Benchmark for vasilite (Pd16S7)

Volume
- calculated, the learned potential PET-MAD, at its own relaxed structure and not DFT's: 16.14 Å³/atom
- calculated, DFT (PBEsol): 15.27 Å³/atom
- calculated, r2SCAN meta-GGA: 15.78 Å³/atom
- lab: 15.48 Å³/atom (diffraction)

Band gap
- calculated, r2SCAN meta-GGA: 0.00 eV
- calculated, DFT (PBEsol): 0.00 eV
- lab: 0 eV (cubic, a metal, no gap)

Superconducting temperature
- calculated, isotropic Eliashberg theory in r2SCAN: 1.5 K
- calculated, r2SCAN, by McMillan's formula: 2 K
- calculated, r2SCAN meta-GGA: 1.7 K
- calculated, anisotropic Eliashberg theory in r2SCAN: 1.6 K
- calculated, r2SCAN, by Allen and Dynes formula: 2.1 K
- lab: 1.63 K (cubic, nominal Pd2.2S)